compound, space group, case, method, remark, result, experiment
HgS, "Pm-3m, cubic", fixed PbS cell, HSE06, -, theoretical band-gap energy 0.00 eV, "unstrained HgS (cinnabar (alpha), P3121): band gap = 2.1 eV (direct)"
beta-UCdO4, -, under uniaxial strain of +0.8% in the [001] direction, PET-MAD-S 1.6 (machine-learned potential), -, mean atomic volume 14.2 Å³ per atom, unstrained UCdO4 (Cmmm): volume = 14.09 Å³/atom (diffraction)
Hf2Zr2S5Te3, Pm, -, rev-vdW-DF2, -, enthalpy of formation -1.39 eV atom⁻¹, -
Pd5Mn2Sb, "I4/mmm, tetragonal", -, SevenNet-0 (machine-learned potential), -, mean atomic volume 15.4 Å³ per atom, -
CoPtPd2Si5, P3m1, -1.5% uniaxial strain along [0001], PBEsol, -, theoretical band-gap energy 0.00 eV, -
H4CrO2Cl2, "C2/m, monoclinic", magnetic ordering: UUD, LDA, -, maximum local spin moment 3.639 μ_B; E − E(FM start) -21.23 meV per Cr atom, -
γ-Ge3N4, Fd-3m, -2.4% biaxial strain in the (110) plane, r2SCAN, -, onset energy of strong light absorption (abs. coeff. 10/μm) 4.578 eV; power reflection coefficient at 589 nm 18.54 %; n(589 nm) 2.513; extinction coefficient at 589 nm 0.000; n(193 nm) 3.117; extinction coefficient at 193 nm 0.815, unstrained Ge3N4 (Fd-3m): refractive index = 2.4 (Brillouin scattering combined with laser ultrasonics)
AlInSe3, "R3m, rhombohedral", -, LDA, -, mean atomic volume 23.7 Å³ per atom, -
YOF, "P6_3/mmc, hexagonal", -, PBEsol, -, mean atomic volume 13.5 Å³ per atom, YOF (R-3m): volume = 13.10 Å³/atom (diffraction)
face-centered cubic Ag, -, -, GFN1-xTB (tight binding), -, mean atomic volume 18.9 Å³ per atom, volume = 16.87 Å³/atom (diffraction)
RuPtCuAl, "F-43m, cubic", -, r2SCAN, doubtful, lowest optical-branch frequency at the BZ center (negative for an imaginary mode) 129.1 1/cm, -
Tl2Li2SeTe, "P4mm, tetragonal", -, HSE06, -, ρ 6.561 g/cm3; avg. NN distance rNN 2.917 Å; lattice constant a 4.575 Å; cell parameter along the c axis 7.607 Å; Tl-site bond distance averaged over the first neighbor shell 3.582 Å, -
hexagonal delafossite YCuO2, -, (10-10) in-plane biaxial strain of -2.4%, r2SCAN, -, theoretical minimum vertical band gap 2.990 eV, -
Pd4Ag5, C2/m, +1.5% biaxial strain in the (001) plane, r2SCAN, -, DOS near EF (about ±0.2 eV) 0.321 states/eV per atom; total energy per atom referenced to zero strain 3.476 meV/atom; mean in-plane stress (negative in compression) 2.177 GPa, -
AuVS2, "R-3m, rhombohedral", under 15 GPa pressure, PBEsol, -, DOS near EF (about ±0.2 eV) 0.358 states/eV per atom; average band velocity magnitude at EF 4.121 10⁵ m/s, -
NbZrW2C4, "P-1, triclinic", -, r2SCAN+rVV10+SOC, doubtful: it includes the strain energy of another functional's geometry, enthalpy of formation -0.36 eV atom⁻¹, -